CaSc₂Pd₄Ge₄ [Immm, no. 71] by r2SCAN -> mean atoms-in-molecules (AIM) basin volume for Ca 13.6 Å^3, mean atoms-in-molecules (AIM) basin volume for Sc 11.1 Å^3, mean atoms-in-molecules (AIM) basin volume for Pd 20.0 Å^3, mean atoms-in-molecules (AIM) basin volume for Ge 19.5 Å^3
RhPt₃Sb₄ [P2/m, no. 10] by r2SCAN -> formation energy from the elements -0.45 eV/atom
Ca3Fe2W2O12 [Pm] by r2SCAN+U -> electron effective mass along the b axis 0.98 mₑ, conduction-band effective mass at 22° from [101̄] 5.5 mₑ, conduction-band effective mass at 3° from [101] 14 mₑ
CuHgMnSnSe₄ [I4̄, no. 82] by r2SCAN+rVV10 -> absolute value of the spin moment μS at the Mn site (SOC included) 4.15 μ_B
Bi₃ScO₆ [R3̄, no. 148] by r2SCAN shifted to the HSE06 gap -> E_onset (direct absorption, α = 1/μm) 3.62 eV, calculated absorption threshold measured from the band-gap energy 0.16 eV, E_onset (direct absorption, α = 10/μm) 4.06 eV, linear absorption coefficient (direct transitions, 589 nm) 0.00 per μm, η_max of an ideal 0.5 μm thick solar cell (direct transitions only) 0.8 %
BaLaCrTiO₆ [Pmma, no. 51] by r2SCAN+U -> mean Bader effective charge QB of Ba 1.57 e, mean Bader effective charge QB of La 2.17 e, mean Bader effective charge QB of Cr 1.87 e, mean Bader effective charge QB of Ti 2.36 e, mean Bader effective charge QB of O -1.33 e
Ca2BiTaO6 [R-3] by r2SCAN + spin-orbit coupling -> hole-band spin splitting 0.00 meV, linear-in-k valence-band spin-splitting parameter 0.00 eV Å, energy separation of the spin-split conduction bands 0.00 meV, conduction-band spin-splitting coefficient α 0.00 eV Å
C7H6N2 [P21] by r2SCAN+rVV10 -> volume per atom 9.2 Å3/atom; vs experimental value: volume 9.55 Å³/atom (110 K, diffraction)
Cu2Au3Zn3 [P-62m] by r2SCAN -> magnitude of CQ(Zn) 16.1 MHz, position of the highest-frequency peak in the zinc NQR spectrum 4.58 MHz
Sc₄ZrPd [P4/mmm, no. 123] by r2SCAN -> width of the hyperbolic region 0.00 eV, mean imaginary part of the interband dielectric function from 800 to 2500 nm 41
Ca₂RhPt₂ [Immm, no. 71] by r2SCAN -> mean Bader effective charge QB of Ca 1.40 e, mean Bader effective charge QB of Rh -0.64 e, mean Bader effective charge QB of Pt -1.08 e
NaTlHgS₂ [C2/m, no. 12] by r2SCAN+rVV10 -> electron DOS mass mde 0.66 mₑ, effective density of states in the conduction band at 300 K 1.3e+19 cm⁻³, energy offset of the second conduction band from the first 0.69 eV, effective hole mass 0.80 mₑ, density-of-states mass md* for holes 2.8 mₑ, valence-band effective DOS at 300 K 1.2e+20 cm⁻³
YSnBi [Cmcm, no. 63] by r2SCAN+rVV10 -> Im ε_inter at ħω = 3 eV 15, Im ε_inter at ħω = 5 eV 7.3
Ca2ScPd9 [P4/mmm] by r2SCAN -> Im ε_inter at ħω = 3 eV 13, Im ε_inter at ħω = 5 eV 6.9
LuRu₄B₄ [I4₁/acd, no. 142] by r2SCAN -> mean imaginary part of the interband dielectric function from 800 to 2500 nm 29
V2Pd3Au2 [P-1] by r2SCAN -> mean Bader effective charge QB of V 0.92 e, mean Bader effective charge QB of Pd -0.40 e, mean Bader effective charge QB of Au -0.31 e
Rb₃Na₂US₆ [C2/m, no. 12] by r2SCAN+rVV10 -> DOS(EF) 0.79 per eV per atom
Y₂InS [R3m, no. 160] by r2SCAN+rVV10 -> plasma frequency 3.52 eV, Fermi velocity vF (rms) 4.83 ×10⁵ m/s, electrical resistivity times electron MFP 20.2 ×10⁻¹⁶ Ω m², ħω_p,min 2.52 eV, maximum plasma frequency 3.93 eV, product of resistivity and electron mean free path along the most favourable axis 16.9 ×10⁻¹⁶ Ω m²
Zr₄Zn₂In₅ [P2/m, no. 10] by r2SCAN -> DOS(EF) 0.28 per eV per atom
Ag₆CdTe₄ [I4̄2m, no. 121] by r2SCAN+rVV10 -> Fermi-level DOS projected onto Ag 4d orbitals (per eV per Ag atom) 0.002, Fermi-level DOS projected onto Cd 4d orbitals (per eV per Cd atom) 0.00, Fermi-level DOS projected onto Te 5s orbitals (per eV per Te atom) 0.00, Fermi-level DOS projected onto Te 5p orbitals (per eV per Te atom) 0.015
V3GaN [Cmcm] by r2SCAN -> volume per atom 11.8 Å3/atom
YSn₄ [Imma, no. 74] by r2SCAN -> total DOS at the Fermi energy calculated with SOC 0.42 per eV per atom
Nb9Pt4Ga [I4/mcm] by r2SCAN -> plasma frequency 2.00 eV, Fermi velocity vF (rms) 1.78 ×10⁵ m/s, electrical resistivity times electron MFP 24.9 ×10⁻¹⁶ Ω m², ħω_p,min 1.76 eV, maximum plasma frequency 2.41 eV, product of resistivity and electron mean free path along the most favourable axis 18.4 ×10⁻¹⁶ Ω m²
Heusler Pd₂HfSn by r2SCAN -> Im ε_inter at ħω = 3 eV 13, Im ε_inter at ħω = 5 eV 16